Calculated properties

PBEsol gives Sr3HgF8 (Pm-3m) a static dielectric constant of 8.3.
PBEsol gives Sn4O (Pm-3m) a volume of 22.7 Å³ per atom.
B1WC gives spinel zinc gallate (uniaxial [110] strain of +1.5%) a computed band gap of 4.01 eV.
r2SCAN+SOC predicts that Ca2Os2Si2C (C2/m) has a volume of 17.4 Å³ per atom.
TM predicts that Ir3RhIn4 (Im-3m) has a density of states within about 0.4 eV of the Fermi level of 0.489 states/eV per atom.
r2SCAN predicts that AgCr4NiTe8 (F-43m) (remark: doubtful) has a volume of 25.8 Å³ per atom.
sX-LDA predicts that rhombohedral Bi2Se3 (R-3m) (+2.4% uniaxial strain along [11-20], other dimensions held) has a computed band gap of 0.61 eV. In experiments on unstrained Bi2Se3 (rhombohedral tetradymite, R-3m), the band gap is 0.22 eV (10 K, luminescence).
LDA predicts that TiSe (P63/mmc) (+1% uniaxial strain along [0001], other dimensions held) has a lowest optical phonon at the zone centre (negative if imaginary) of 173.7 cm⁻¹.
r2SCAN+rVV10 predicts that B19 TiAu (Pmma) has a computed band gap of 0.00 eV.
PBEsol gives Mg2Hg2Se3Te (R3m) (+2% biaxial strain in the (11-20) plane) a lowest optical phonon at the zone centre (negative if imaginary) of 19.21 cm⁻¹.
HSE06 gives Cs2Al2As2S (C2/m) (at 8 GPa) a lattice constant a of 12.62 Å, a lattice constant b of 3.879 Å, a lattice constant c of 8.440 Å, a density of 4.827 g/cm³, a mean distance to the nearest neighbour of 2.571 Å and a shortest distance from As to its first shell of neighbours of 2.425 Å.
PET-OMat-S (machine-learned potential) gives GdTmIn (P63/mmc) a shear modulus (Hill average) of 26.22 GPa, a Young's modulus (Hill average) of 66.94 GPa, an elastic constant C11 of 88.33 GPa, an elastic constant C12 of 51.14 GPa, an elastic constant C13 of 17.31 GPa and an elastic constant C33 of 102.7 GPa.